IrIn2O6 (space group P42/mnm)
functional: MACE-MPA-0 (machine-learned potential)
shear modulus (Hill average): 52.11 GPa
Young's modulus (Hill average): 140.3 GPa
elastic constant C11: 180.7 GPa
elastic constant C12: 136.2 GPa
elastic constant C13: 116.4 GPa
elastic constant C33: 285.4 GPa

Fe5Co3Pt2 (space group P4/mmm, tetragonal)
functional: SevenNet-l3i5 (machine-learned potential)
remark: without LO-TO splitting
top optical phonon: 273 cm⁻¹

Pd12Ag3Cu (space group P4/mmm, tetragonal), neutral Pd vacancy (VPd) (site 3 of 5), calculated in a cell of 32 atoms
functional: r²SCAN
mean outward shift of the defect site's first shell of neighbours: -0.019 Å
largest shift of a host atom: 0.030 Å

α-Ga4GeO8
functional: HSE06
lattice constant a: 12.25 Å
lattice constant b: 3.001 Å
lattice constant c: 9.398 Å
experimental value: a = 12.169, b = 3.005, c = 9.414 Å (diffraction, on the paper's own axes)

LiPdH (space group P4/mmm), (110) surface, 3.9 Å film
functional: WC
remark: doubtful
work function: 4.30 eV

SnHgS2 (space group P-3m1), (11-20) surface, 9.1 Å film
functional: HSE06
calculated smallest direct gap: 1.216 eV

MoRuAl4(100) surface (space group Cmmm, orthorhombic), d_slab = 4.5 Å
functional: LDA
density of states within about 0.2 eV of the Fermi level: 0.946 states/eV per atom

K2NaCoN6O12 (space group Fm-3, cubic), neutral K vacancy (VK), calculated in a cell of 44 atoms
functional: HSE06
calculated widest gap near the Fermi level: 3.895 eV
calculated gap between filled and empty levels: 0.000 eV
net spin moment of the cell: 1 μB
largest spin moment on one atom: 0.091 μB